{"compound": "orthorhombic AgAuSn₈", "space_group": "C222", "system": "-1% biaxial strain in the (100) plane", "method": "GGA-PBEsol", "lowest optical phonon at the zone centre (negative if imaginary) [cm⁻¹]": 24.19}
{"compound": "tetragonal LiAlS₂ (lithium aluminum disulfide)", "space_group": "P4̄m2", "method": "LDA", "bulk modulus [GPa]": 55}
{"compound": "cubic Cs₂SrOsO₆", "space_group": "Fm3̄m", "method": "HSE", "volume [Å³/atom]": 16.9}
{"compound": "baddeleyite-type titanium dioxide", "method": "LAK", "volume [Å³/atom]": 9.9, "measured": "volume 8.68 Å³/atom (diffraction)"}
{"compound": "monoclinic WMo₂S₄Te₂", "space_group": "Cm", "system": "+2% uniaxial strain along [010]", "method": "rVV10", "longest distance from S to its first shell of neighbours [Å]": 2.470, "mean transverse strain [%]": -0.511}
{"compound": "trigonal BaSr₂Sb₂", "space_group": "P3̄m1", "method": "GGA-PBEsol", "energy of formation [eV/atom]": -1.04}
{"compound": "tetragonal Fe₄Ir", "space_group": "I4/m", "method": "PBEsol+SOC", "density of states within about 0.2 eV of the Fermi level [states/eV per atom]": 0.823, "largest spin moment on one atom [μB]": 2.570, "largest orbital moment on one atom, in size [μB]": 0.094}
{"compound": "monoclinic V₂Pd", "space_group": "C2/m", "method": "r²SCAN", "density of states within about 0.4 eV of the Fermi level [states/eV per atom]": 0.997}